RuNiAl2 [Cmmm, no. 65]; GGA-PBEsol; formation enthalpy -0.71 eV atom⁻¹
cadmoselite (cadmium(II) selenide), -1.5% strain applied along the [11-20] axis; DFT-LDA; strain energy per atom 0.899 meV atom⁻¹; uniaxial stress (+ tensile, − compressive) -0.696 GPa
PbHg3ZnS5 [R3m, no. 160], at the lattice parameters of CdHg3ZnS5; HSE06 hybrid DFT; calculated smallest direct gap 1.148 eV
CaMgSF2 [P4mm, no. 99]; AM05; formation enthalpy -2.83 eV atom⁻¹
IrNi [Pm-3m, no. 221], at the lattice parameters of IrAl; WC; calculated electronic band gap 0.00 eV
Ta4CN [P-3m1]; r²SCAN+SOC; density of electronic states g(E) within roughly 0.2 eV on either side of the Fermi level 0.353 states/eV per atom
Hf2GaC [P63/mmc]; r2SCAN meta-GGA; formation enthalpy -0.87 eV atom⁻¹
indium(III) antimonide, +2% strain applied along the [110] axis; HISS; atomic volume 34.7 A^3/atom [measured: unstrained InSb (F-43m): volume 33.85 Å³/atom (diffraction)]
nickel trialuminide [C2/m, no. 12]; r2SCAN meta-GGA (remark: without LO-TO splitting); highest optical phonon frequency at Γ 410 cm⁻¹
RuPtGeSi [Pmc21]; r2SCAN meta-GGA; atomic volume 14.8 A^3/atom
CaBi [P63/mmc, no. 194], biaxially strained by +1.6% in the (0001) plane, cell otherwise fixed; r²SCAN+SOC; calculated electronic band gap 0.00 eV
rhombohedral BFO [R3c, no. 161], (10-10)-plane biaxial strain: +2%; r²SCAN+rVV10; atomic volume 12.5 A^3/atom [measured: unstrained BiFeO3 (R3c): volume 12.36 Å³/atom (296 K, diffraction)]
Ba4H4At3Cl [I4mm, no. 107]; SCAN+rVV10; directional harmonic mean hole mass ⟨1/mh*⟩⁻¹ 0.721 m0; energy relative to the composition-weighted average of BaHAt and BaHCl in their P4/nmm forms 28.20 meV atom⁻¹
Ag3NbSeTe3 [R3m, no. 160]; r2SCAN meta-GGA; calculated density 6.761 g/cc; avg. NN distance rNN 2.671 Å; lattice constant a 12.34 Å; c lattice constant 4.910 Å; ⟨d⟩ from the Ag site to its 5 NNs 2.951 Å
Ta2V3 [Fmmm, no. 69], under 4 GPa; SevenNet-0 (machine-learned potential) (remark: without LO-TO splitting); highest optical phonon frequency at Γ 265 cm⁻¹
CsNaOsO4 [I-4, no. 82]; GGA-PBEsol (remark: doubtful); low-frequency dielectric constant 4.9
SrCaS2 [R-3m], +1% biaxial strain in the (10-10) plane; SCAN+rVV10; atomic volume 25.4 A^3/atom
Mg2Pt6B [Fm-3m]; DFT-LDA; density of electronic states g(E) within roughly 0.2 eV on either side of the Fermi level 0.519 states/eV per atom
BaSn2S3 [I4/mmm, no. 139]; HSE06 hybrid DFT; atomic volume 27.7 A^3/atom [measured: BaSn2S3 (P21/m): volume 26.70 Å³/atom (diffraction)]
WPt [Pmma, no. 51]; GGA-PBEsol; formation enthalpy -0.27 eV atom⁻¹
half-Heusler TaRhSn, (001)-plane biaxial strain: +4.5%; HSE06 hybrid DFT; calculated electronic band gap 1.17 eV
Zr2PdAu [Fm-3m, no. 225]; LDA (VWN); density of electronic states g(E) within roughly 0.2 eV on either side of the Fermi level 1.174 states/eV per atom; mean Fermi velocity ⟨vF⟩ 3.956 10⁵ m/s
tetragonal Nb4N3; GGA-PBEsol; intrinsic resistivity at 300 K 27.5 μΩ·cm [measured: NbN0.75 (alloy): resistivity 109 μΩ cm (300 K)]
Ag2HgSiS2Se2 [C2, no. 5]; vdW-DF2; lowest zone-center optical phonon frequency (negative if imaginary) 22.89 cm⁻¹
Hf3Te2Se [R32, no. 155]; DFT-LDA; bulk modulus 126 GPa
SrSnAs [P21/m, no. 11]; GGA-PBEsol; atomic volume 28.2 A^3/atom
ordered ZnS0.25Se0.75 [Pmmm, no. 47]; HSE06 hybrid DFT; formation enthalpy -0.56 eV atom⁻¹
h-BN [P63/mmc]; DD-PBE0; calculated electronic band gap 6.36 eV [measured: band gap 6.5 eV (hexagonal, approximate value)]
LiCaAs [P63/mmc, no. 194]; revTPSS; formation enthalpy -1.11 eV atom⁻¹
Ba2Sn3O8 [C2/m, no. 12]; SevenNet-l3i5 (machine-learned potential); atomic volume 16.9 A^3/atom
Mg2SrO3 [P-3m1, no. 164]; GGA-PBEsol; Debye temperature ΘD from the average sound velocity 608.6 K
HfNiGe [P63mc]; PET-OMat-S (machine-learned potential); Voigt–Reuss–Hill shear modulus 84.39 GPa; modulus of elasticity (Hill average) 210.9 GPa; elastic stiffness constant C11 262.7 GPa; elastic stiffness constant C12 108.0 GPa; elastic stiffness constant C13 84.48 GPa; elastic stiffness constant C33 201.7 GPa